Compound; Space group; System; expt.; Method; Remark; Result
PdSeS; P2_1/c; neutral S vacancy (V_S), supercell of 24 atoms; undoped PdSeS (alloy, Pbca): band gap 0.65 eV; HSE06 hybrid DFT; -; "calculated largest eigenvalue gap in the neighborhood of the Fermi level 0.525 eV; calculated energy of the lowest unoccupied state relative to the highest occupied state 0.525 eV"
cubic K2CrF6; -; -; -; LAK; -; magnetic moment 0.22 Bohr magnetons per atom
ZrGeO4; Cmmm; -; ZrGeO4 (I41/a): volume 10.41 Å³/atom (diffraction); DFT (PBEsol); -; V/N 11.1 Å3/atom
double perovskite Ba2ScNbO6; -; K dopant on a Ba site (K_Ba), 1/6 substitution; -; DFT-LDA; -; "a 8.136 Å; average distance from the dopant site to its 12 nearest neighbors 2.904 Å; relative change in volume per atom -0.358 %"
SnSiO4; Cmmm; (010) surface, 13.0 Å film; -; RPBE; -; calculated VBM–CBM gap 1.46 eV
HfO2; Pca21; -; HfO2 (phase not stated): band gap 5.68 eV (approximate value); DFT (PBEsol); -; calculated VBM–CBM gap 4.37 eV
SiGe; Imm2; (010) surface, 6.5 Å film, hydrogen-capped; -; DFT (PBEsol); -; valence band maximum below the vacuum level 4.58 eV
CdCl2-type CoCl2; -; -; ordered moment 3.1 μB (rhombohedral, for Co, neutron diffraction); HSE03; -; maximum atom-resolved spin moment 2.686 Bohr magnetons
CuAlNCl; P3m1; (11-20) surface, 8.1 Å film; -; PBE+D3; doubtful: it includes the strain energy of another functional's geometry; surface formation energy 1.23 J m⁻²
HfMo2Si6; C222; (001) slab, 13.0 Å thick film; -; r2SCAN meta-GGA; -; work function Φ 4.18 eV
α-Ti2O3; -; (0001) slab, 7.0 Å thick film; -; r2SCAN meta-GGA; doubtful: it includes the strain energy of another functional's geometry; surface formation energy 1.84 J m⁻²
maslovite (PtBiTe); -; (001) slab, 13.5 Å thick film; -; optB88-vdW; doubtful: it includes the strain energy of another functional's geometry; surface formation energy 0.56 J m⁻²
Na2CrO4; Cmcm; Ca dopant on a Na site (Ca_Na) (4-fold site), 1/12 substitution; -; r²SCAN+rVV10; -; "calculated largest eigenvalue gap in the neighborhood of the Fermi level 2.802 eV; calculated energy of the lowest unoccupied state relative to the highest occupied state 0.062 eV"
ferruccite (NaBF4); Cmcm; (001) surface, 3.5 Å film; -; r2SCAN meta-GGA; -; surface formation energy 0.20 J m⁻²
Pb6SeTe5; P-3m1; (10-10) slab, 7.8 Å thick film; -; DFT (PBEsol); -; valence band maximum below the vacuum level 4.67 eV
half-Heusler YPtSb; -; Sc dopant on an Y site (Sc_Y), 1/8 substitution; -; r2SCAN meta-GGA; doubtful: it includes the strain energy of another functional's geometry; substitution energy 0.26 eV